crystal	space group	method	result	observed
Ga₂Te₂Se	Imm2	r2SCAN+rVV10	gap slope with pressure -86.7 meV/GPa; computed gap slope with log volume 2.58 eV; hydrostatic bulk modulus 29.7 GPa	Ga2Te2Se (defect zincblende, semi-periodic 2D vacancy structures, F-43m): bulk modulus = 40.5 GPa (powder, 300 K, high-pressure X-ray diffraction in diamond anvil cell)
Pb₂TcF₈	C2/m	r²SCAN	mean spins with what they induce (Tc) 3 μB	-
Pd₅CdAl₄	P4/mmm	r²SCAN	field gradient Vzz (Cd) -3.87 ×10²¹ V/m²; field gradient's asymmetry (Cd) 0.00	-
YZr₂RhPt₂Zn₃	Amm2	r²SCAN	nearest neighbours (Rh–Zn) 2.55 Å; nearest neighbours (Pt–Zn) 2.63 Å; nearest neighbours (Zr–Pt) 2.81 Å; nearest neighbours (Y–Pt) 2.90 Å	-